Calculated properties

Q: What does HSE06@PBE give for Al4SbPAs2 (space group Pm)?
A: The calculated band gap is 1.23 eV.

Task: estimate the hybrid DFT (HSE06) result for monoclinic Pt1 S2 Se2 Sn1 (space group Pm, monoclinic).
Answer: calculated band gap 0.78 eV

Task: estimate the DFT (PBE) result for GaGe (space group F-43m).
Answer: calculated band gap 0.00 eV

Task: estimate the HSE06@PBE result for tetragonal Ge1 O4 Si1 (space group P$\bar{4}$2$_{1}$m, tetragonal).
Answer: calculated band gap 4.96 eV

Q: What does DFT (PBEsol) give for half-Heusler ScPtSb?
A: The calculated band gap is 0.65 eV.

Task: estimate the DFT (LDA) result for rhombohedral Co1 Cu1 (space group R$\bar{3}$m, rhombohedral) (uniaxial strain ε = -0.75% along [11$\bar{2}$0]).
Answer: calculated band gap 0.00 eV

Task: estimate the hybrid DFT (HSE06) result for ZrTiO4 (space group P-4m2) (at 20 GPa).
Answer: calculated band gap 4.00 eV
Experiment gives ZrTiO4 (alloy, Pbcn) at ambient pressure a band gap of 3.65 eV (diffuse reflectance at room temperature).

Q: What does HSE06@PBE give for a two-dimensional crystal of platinum disulfide (PtS$_{2}$)?
A: The calculated band gap is 2.62 eV.

Q: What does WC give for orthorhombic Hf2 K2 O5 (space group Pnna, orthorhombic)?
A: The calculated band gap is 4.41 eV.

Task: estimate the mBJ result for Ta2O4S (space group C2/m) (at 1.5 GPa).
Answer: calculated band gap 0.74 eV

Task: estimate the DFT (r2SCAN) result for 8H-ZnS (space group P63mc) (+2.4% biaxial strain in the (0001) plane).
Answer: calculated band gap 2.47 eV
Experimentally, unstrained ZnS (8H, P63mc) has a band gap of 3.83 eV.

Q: What does hybrid DFT (HSE06) give for trigonal S1 Se1 Zn2 (space group P3m1, trigonal) (biaxially strained by +2% in the (0001) plane, cell otherwise fixed)?
A: The calculated band gap is 2.43 eV.

Q: What does DFT (PBE) give for trigonal Al1 Lu1 O3 (space group P3m1, trigonal)?
A: The calculated band gap is 2.72 eV.

Task: estimate the revTPSS result for tetragonal Hf1 Mg2 O6 Zr1 (space group I4/m, tetragonal).
Answer: calculated band gap 2.08 eV

Task: estimate the DFT (PBE) result for monoclinic Co2 Ge4 Ni1 Pd1 (space group Pm, monoclinic) (uniaxial strain ε = +2% along [010]).
Answer: calculated band gap 0.00 eV

Q: What does DFT (PBEsol) give for rhombohedral calcium nitride chloride (Ca$_{2}$NCl) (space group R$\bar{3}$m, rhombohedral)?
A: The calculated band gap is 2.24 eV.